First-principles data

[r2SCAN meta-GGA] NbLaO4 [P2/c, no. 13], at the lattice parameters of LuNbO4 (remark: without LO-TO splitting): top zone-centre optical mode = 860 cm-1; vs lab value: NbLaO4 (C2/c): highest zone-centre phonon = 803 cm⁻¹ (at room temperature, by Raman spectroscopy, on a polycrystal)
[PET-OMat-S (machine-learned potential)] Mo6Ge2P [P-62m, no. 189] (remark: without LO-TO splitting): top zone-centre optical mode = 440 cm-1